In4NSbPAs (Cm), +0.75% uniaxial strain along [010] by r²SCAN -> longest distance from P to its first shell of neighbours 2.594 Å, mean transverse strain -0.210 %
PdPtRuNb (Pmmm) by TM -> formation energy -0.4 eV/atom
AuV (P4/mmm) by MACE-MPA-0 (machine-learned potential) -> shear modulus (Hill average) 67.28 GPa, Young's modulus (Hill average) 176.9 GPa, elastic constant C11 249.2 GPa, elastic constant C12 90.04 GPa, elastic constant C13 128.3 GPa, elastic constant C33 243.9 GPa
Mo2WNbSi8 (P4/mmm) by HSE -> calculated band gap 0.0 eV
germanium dioxide (Ibam) by HSE -> volume 15 Å³/atom; vs experiment: GeO2 (P42/mnm): volume 9.26 Å³/atom (diffraction)
strontium diazenide (I4/mmm) by HSE -> density of states within about 0.2 eV of the Fermi level 0.366 states/eV per atom, mean Fermi velocity 6.875 10⁵ m/s
Au4Cs4Se2TeS (Imm2) by HSE -> volume 39 Å³/atom
Y2ZnGeO6 (R-3) by GGA-PBEsol (remark: without LO-TO splitting) -> highest zone-center phonon frequency 691 cm-1